First-principles data

At the MS-B86bl level, ZrTiN<sub>2</sub>O in No. 12 (remark: doubtful: it includes the strain energy of another functional's geometry) shows a formation energy from the elements of -1.94 eV/atom.

At the r2SCAN+D4 level, Mg<sub>3</sub>HgS<sub>2</sub>Se<sub>2</sub> in No. 25 shows an effective mass of electrons of 0.24 mₑ.

At the r²SCAN level, SrCaZn<sub>2</sub>Si<sub>2</sub> in No. 164 shows a calculated band gap of 0.00 eV.

At the r²SCAN level, Cd<sub>3</sub>ZnSeTe<sub>3</sub> in No. 8 shows an isotropic aggregate V<sub>S</sub> of 1.708 km/s and a Debye temperature Θ<sub>D</sub> from the average sound velocity of 180.0 K.

According to PBEsol, Mn<sub>4</sub>Co<sub>4</sub>BiSb<sub>3</sub> in No. 215 (with the lattice vectors of Mn<sub>4</sub>Rh<sub>4</sub>BiSb<sub>3</sub>) has a minimum optical phonon frequency ω<sub>min</sub> at the Γ point (imaginary modes negative) of 75.55 cm^-1.

At the SCAN level, elpasolite Cs<sub>2</sub>KCuF<sub>6</sub> shows a total magnetic moment per atom of 0.20 μ_B/atom.

According to MS-B86bl, Hf<sub>2</sub>ZrIr<sub>6</sub>Pt<sub>3</sub> in No. 12 has a density of states N(E) averaged over approximately E<sub>F</sub> ± 0.4 eV of 0.472 states/eV per atom.

At the SevenNet-0 (machine-learned potential) level, KLiSe in No. 187 shows a single-crystal elastic constant C44 of 10.04 GPa, a Poisson's ratio ν<sub>H</sub> in the Hill approximation of 0.235, a polycrystalline longitudinal elastic wave velocity v<sub>l</sub> of 3.934 km/s, an isotropic aggregate V<sub>S</sub> of 2.316 km/s and a Debye temperature Θ<sub>D</sub> from the average sound velocity of 256.5 K.

At the PET-OMat-S (machine-learned potential) level, ZnInAlS<sub>4</sub> in No. 82 shows a mean atomic volume of 23.3 A^3/atom.

At the vdW-DF2 level, Bi<sub>4</sub>Te<sub>4</sub>SeS in No. 10 (remark: without LO-TO splitting) shows an ω<sub>max</sub>(Γ) of 157 cm^-1.

At the rev-vdW-DF2 level, SnFe<sub>3</sub>Ge<sub>2</sub> in No. 191 (-1% [11-20] uniaxial strain) shows a total magnetic moment per atom of 0.66 μ_B/atom.

According to PET-OMAD-S (machine-learned potential), W4Si3Ge5 in Imm2 (at 10 GPa) has a mean atomic volume of 13.7 A^3/atom.

At the DD-r2SCANH+SOC level, LaLu<sub>3</sub>N<sub>2</sub>Se<sub>2</sub>F<sub>2</sub> in No. 8 (biaxially strained by +1% in the (010) plane) shows a calculated lowest direct bandgap of 3.163 eV.

At the HSE06 level, MgPtPdSi in No. 47 shows a density of states N(E) averaged over approximately E<sub>F</sub> ± 0.2 eV of 0.319 states/eV per atom and a mean Fermi velocity ⟨v<sub>F</sub>⟩ of 8.715 10⁵ m/s.

According to PBEsol, MgZnPb2As4 in I-4 (+1.2% uniaxial strain along [100]) has an E<sub>strained</sub> − E<sub>unstrained</sub> of 0.406 meV/atom and a σ<sub>uniaxial</sub> (tensile > 0) of 0.398 GPa.

According to PET-OMAD-S (machine-learned potential), GaAl5P3As3 in Pmm2 has an isotropic shear modulus μ (Hill approximation) of 39.29 GPa, an aggregate Young's modulus Y (VRH) of 100.2 GPa, a Poisson's ratio ν<sub>H</sub> in the Hill approximation of 0.275, a Vickers hardness (empirical model) of 5.932 GPa, a polycrystalline longitudinal elastic wave velocity v<sub>l</sub> of 6.153 km/s and an isotropic aggregate V<sub>S</sub> of 3.426 km/s.

At the rVV10 level, WMo2S4Te2 in Cm (+1% uniaxial strain along [010]) shows an E<sub>strained</sub> − E<sub>unstrained</sub> of 0.975 meV/atom and a σ<sub>uniaxial</sub> (tensile > 0) of 1.470 GPa.

At the optPBE-vdW level, SrSbBiO<sub>6</sub> in No. 149 shows a single-crystal elastic constant C13 of 46.64 GPa, a single-crystal elastic constant C33 of 85.95 GPa, a single-crystal elastic constant C44 of 37.28 GPa, a Poisson's ratio ν<sub>H</sub> in the Hill approximation of 0.293, a polycrystalline longitudinal elastic wave velocity v<sub>l</sub> of 4.750 km/s and an isotropic aggregate V<sub>S</sub> of 2.570 km/s.

At the PBEsol level, Ca<sub>3</sub>ZnO<sub>4</sub> in No. 6 shows an incompressibility of 94 GPa.

According to HISS, AgAu5Sn2 in I4/mmm has a calculated band gap of 0.00 eV.

According to r²SCAN, AlLaAg<sub>2</sub> in No. 166 has a single-crystal elastic constant C13 of 56.99 GPa, a single-crystal elastic constant C33 of 60.87 GPa, a single-crystal elastic constant C44 of 27.26 GPa, a Poisson's ratio ν<sub>H</sub> in the Hill approximation of 0.336, a polycrystalline longitudinal elastic wave velocity v<sub>l</sub> of 3.774 km/s and an isotropic aggregate V<sub>S</sub> of 1.875 km/s.

At the PBEsol level, Au<sub>3</sub>VS<sub>3</sub>Se in No. 160 shows a mean atomic volume of 24.5 A^3/atom.

According to HSE06, MgPdAgIn in No. 216 has a single-crystal elastic constant C44 of 58.80 GPa and a Poisson's ratio ν<sub>H</sub> in the Hill approximation of 0.344.

At the r²SCAN level, CrB<sub>2</sub> in No. 166 shows a mean atomic volume of 7.7 A^3/atom. Measurements on CrB2 (P6/mmm) find a volume of 7.82 Å³/atom (diffraction).

According to PBEsol, Sc<sub>2</sub>Zr<sub>2</sub>Si<sub>3</sub>GeAs<sub>4</sub> in No. 42 has a density of states N(E) averaged over approximately E<sub>F</sub> ± 0.4 eV of 0.517 states/eV per atom, an isotropic shear modulus μ (Hill approximation) of 48.64 GPa, an aggregate Young's modulus Y (VRH) of 127.0 GPa, a maximum zone-centre phonon frequency ω<sub>max</sub> of the modelled cell of 315.5 cm^-1, a Poisson's ratio ν<sub>H</sub> in the Hill approximation of 0.305 and a polycrystalline longitudinal elastic wave velocity v<sub>l</sub> of 5.547 km/s.

At the PET-OMAD-S (machine-learned potential) level, ordered Ti<sub>0.5</sub>Zr<sub>0.5</sub>B<sub>2</sub> in No. 191 shows a single-crystal elastic constant C44 of 229.0 GPa, a Poisson's ratio ν<sub>H</sub> in the Hill approximation of 0.125, a polycrystalline longitudinal elastic wave velocity v<sub>l</sub> of 9.770 km/s, an isotropic aggregate V<sub>S</sub> of 6.398 km/s and a Debye temperature Θ<sub>D</sub> from the average sound velocity of 995.2 K.

According to rVV10, ordered Ti<sub>0.5</sub>Hf<sub>0.5</sub>S<sub>2</sub> in No. 187 has a formation energy from the elements of -1.36 eV/atom.

At the PBEsol level, RaCu<sub>2</sub>Cl<sub>6</sub> in No. 71 (with the lattice vectors of RaAg<sub>2</sub>Cl<sub>6</sub>) shows an average distance from each atom to its closest neighbor of 2.395 Å and a ⟨d⟩ from the Cu site to its 6 NNs of 2.551 Å.

At the HSE06 level, SrTe in P63/mmc (at 6 GPa) (remark: without LO-TO splitting) shows an ω<sub>max</sub>(Γ) of 187 cm^-1.

According to LDA, Na3Mg2BiO6 in C2/m has a mean atomic volume of 11.2 A^3/atom.

At the mBEEF level, SrVNO2 in Ima2 shows a hole effective mass (harmonic mean over directions) of 1.322 mₑ.

At the PBEsol level, MgAgCl<sub>3</sub> in No. 162 (biaxially strained by +2.4% in the (11-20) plane, cell otherwise fixed) shows an E<sub>strained</sub> − E<sub>unstrained</sub> of 3.782 meV/atom and a mean in-plane stress (negative in compression) of 1.020 GPa.